{"formula": "Cs₂SiF₆ (cesium fluorosilicate)", "sg": "Fm-3m", "measured": "highest zone-centre phonon = 723 cm⁻¹ (powder, infrared absorption in Nujol mull)", "xc": "r2SCAN+D3(BJ)", "remark": "without LO-TO splitting", "highest zone-center phonon [cm-1]": 721}
{"formula": "ZnMgSSe", "sg": "P3m1", "xc": "PET-MAD-S 1.6 (machine-learned potential)", "shear modulus (Hill average) [GPa]": 24.18, "Young's modulus (Hill average) [GPa]": 63.89, "elastic constant C11 [GPa]": 95.62, "elastic constant C12 [GPa]": 46.55, "elastic constant C13 [GPa]": 36.48, "elastic constant C33 [GPa]": 105.0}
{"formula": "Li2NbBiO6", "sg": "R3", "case": "-3% biaxial strain in the (0001) plane", "xc": "PBEsol", "lattice constant a [Å]": 5.185, "lattice constant c [Å]": 14.48, "density [g/cm³]": 6.085, "mean distance to the nearest neighbour [Å]": 1.990, "shortest distance from Nb to its first shell of neighbours [Å]": 1.885, "longest distance from Nb to its first shell of neighbours [Å]": 2.122}
{"formula": "cadmium tin phosphide chalcopyrite", "measured": "melting point = 840 K (chalcopyrite)", "xc": "r2SCAN", "melting point [K]": 965.7}
{"formula": "Cd₂AsH", "sg": "P4/mmm", "xc": "PW91", "density of states within about 0.2 eV of the Fermi level [states/eV per atom]": 0.245, "mean Fermi velocity [10⁵ m/s]": 7.660, "elastic constant C11 [GPa]": 71.01, "elastic constant C12 [GPa]": 71.60, "elastic constant C13 [GPa]": 42.47, "elastic constant C33 [GPa]": 89.44}
{"formula": "half-Heusler yttrium palladium bismuthide", "xc": "vdW-DF2", "volume [Å³/atom]": 27.9}
{"formula": "MnCdTe₂", "sg": "Cm", "case": "+0.75% shear strain between [100] and [010]", "xc": "PBEsol", "largest spin moment on one atom [μB]": 4.116, "energy relative to the unstrained cell [meV/atom]": 0.072, "shear stress [GPa]": 0.098}
{"formula": "CdMg₄O₅", "sg": "R-3m", "xc": "MACE-MPA-0 (machine-learned potential)", "bulk modulus [GPa]": 145}
{"formula": "AgCr₂Te₄", "sg": "Fd-3m", "case": "-0.5% biaxial strain in the (001) plane", "xc": "PBEsol", "density of states within about 0.4 eV of the Fermi level [states/eV per atom]": 0.325, "spin polarisation near the Fermi level [%]": 38.10, "largest spin moment on one atom [μB]": 2.892, "energy relative to the unstrained cell [meV/atom]": 0.269, "mean in-plane stress, positive in tension [GPa]": -0.321}
{"formula": "Ni4SiGe3", "sg": "Pm", "case": "-0.8% biaxial strain in the (100) plane", "xc": "LDA", "volume [Å³/atom]": 12.4}
{"formula": "NiIrPd₂Ge₂", "sg": "P-6m2", "xc": "PET-OMat-S (machine-learned potential)", "formation energy [eV/atom]": -0.28}
{"formula": "cubic thallium(I) iodide", "sg": "Pm-3m", "measured": "volume = 36.99 Å³/atom (diffraction)", "xc": "LDA", "volume [Å³/atom]": 33.4}